At the rVV10 level, Co2Au3In3 (P3m1) (+3% uniaxial strain along [0001], other dimensions held) shows a magnetization M of 0.38 μB/atom.

According to rev-vdW-DF2, Re4S3Se3Te2 (P3m1) has a magnetization M of 0.03 μB/atom.

At the GGA-PBEsol level, orthorhombic VWTi2O8 (Pmmm) shows a magnetization M of 0.12 μB/atom.

At the DFT-LDA level, cubic CoCu (Pm-3m) shows a magnetization M of 0.70 μB/atom.

At the GGA-PBEsol level, Ti2Si3C3Sn2 (P3m1) shows a magnetization M of 0.07 μB/atom.

According to GGA-PBE, rhombohedral Co2ZrTiO6 (R3) has a magnetization M of 0.60 μB/atom.

At the GGA-PBEsol level, orthorhombic TiV2NbO8 (Cmmm) (uniaxial [100] strain of -1.5%, laterally clamped) shows a magnetization M of 0.25 μB/atom.

According to GGA-PBEsol, MnO2 (Fm-3m) has a magnetization M of 1.00 μB/atom.

At the r²SCAN level, orthorhombic Co2PtNi (Cmmm) shows a magnetization M of 1.23 μB/atom.

At the GGA-PBE level, triclinic copper(II) tungstate (P-1) (uniaxial [010] strain of +1%, laterally clamped) (remark: doubtful) shows a magnetization M of 0.17 μB/atom.

According to r²SCAN, cubic CuTi (Pm-3m) (using the CuZr cell parameters) (remark: doubtful) has a magnetization M of 0.51 μB/atom.

At the PBE+U level, trigonal Na14MnFeO9 (P3) shows a magnetization M of 0.01 μB/atom.

According to PBE+D3(BJ), trigonal V2SSeTe2 (P3m1) has a magnetization M of 0.28 μB/atom.

According to r²SCAN, cubic SrRuO3 (Pm-3m) (at 5 GPa) has a magnetization M of 0.41 μB/atom. When SrRuO3 (orthorhombic distorted perovskite (GdFeO3 type), Pnma) at ambient pressure is measured, the saturation moment per atom is 0.28 μB (high-field magnetization).

According to GGA-PBEsol, orthorhombic CaTiAsBr (Pmm2) has a magnetization M of 0.44 μB/atom.

According to GGA-PBEsol, cubic iron monosilicide (Fm-3m) (remark: not the ground state) has a magnetization M of 0.59 μB/atom. Experimentally, FeSi (phase not stated) has a saturation moment per atom of 0.1 μB (5 K, disordered alloy, per Fe atom, magnetisation measurements).